Compound  Symmetry  Case  Functional  Result  experimental value
NaLiO2  P6_3/mmc, no. 194  -  DFT (r2SCAN)  lowest optical phonon frequency at Γ (imaginary shown as negative) 102.3 1/cm; average high-frequency dielectric constant 2.526; static refractive index n(0) averaged over directions 1.589  -
Al  R-3m, no. 166  -  DFT (LDA)  volume per atom 22.7 Å³ per atom  Al (Fm-3m): volume 16.41 Å³/atom (diffraction)
anatase TiO2  I41/amd  +0.8% uniaxial strain along [001]  WC  calculated minimum direct band gap 2.445 eV  unstrained TiO2 (anatase, I41/amd): smallest direct gap 3.5 eV
NbNi2Zn  P4/mmm  -  SCAN  N(E) within ~0.2 eV of E_F 0.540 states/eV per atom; ⟨v_F⟩ 4.283 10⁵ m/s  -
Pb2HfNbO6  R3m, no. 160  -  SevenNet-l3i5 (machine-learned potential)  bulk modulus B 131 GPa  -
Cd3Zn4S7  R3m, no. 160  -  HSEsol+SOC  calculated minimum direct band gap 2.350 eV  -
rock-salt ScAs  Fm-3m  -  DFT (PBEsol)  polycrystalline shear modulus in the Voigt-Reuss-Hill approximation 56.30 GPa; modulus of elasticity (Hill average) 140.4 GPa; elastic stiffness constant C11 211.9 GPa; elastic stiffness constant C12 32.81 GPa; elastic stiffness constant C44 40.90 GPa; highest Gamma-point phonon wavenumber of the calculated cell 252.7 1/cm  -
wurtzite CdSe  -  -  PBEsol+D3(BJ)  volume per atom 27.4 Å³ per atom  volume 28.05 Å³/atom (diffraction)
BaAu2P4  Fddd, no. 70  biaxially strained by +2% in the (010) plane  hybrid DFT (HSE06)  first-shell Au bond distance (max.) 2.371 angstrom; out-of-plane strain ε_⊥ for the (010) orientation -2.393 %  -
BeCdZn2Se4  Cm, no. 8  -  DFT (PBEsol)  volume per atom 22.2 Å³ per atom  -
Ba2Rh2Al  R-3m, no. 166  -  DFT (PBEsol)  E_f -0.45 eV atom⁻¹  -
AgAl  Pmma, no. 51  -  PET-OMAD-S (machine-learned potential)  bulk modulus B 100 GPa  -
Si4Ge3Sn  Cm, no. 8  biaxially strained by -3% in the (001) plane  PET-OMAD-S (machine-learned potential)  lowest optical phonon frequency at Γ (imaginary shown as negative) 19.46 1/cm  -
Zr4GaZnC2  P-6m2, no. 187  -  hybrid DFT (HSE06)  elastic stiffness constant C33 201.2 GPa; elastic stiffness constant C44 29.12 GPa; polycrystalline Poisson's ratio ν (Hill average) 0.295  -
GaAl3P2Bi2  R3m, no. 160  -  PBEsol+D3(BJ)  volume per atom 24.8 Å³ per atom  -
In2Ga2P3Sb  Cmm2  -  DFT (LDA)  Debye temperature from elastic constants 306.4 K  -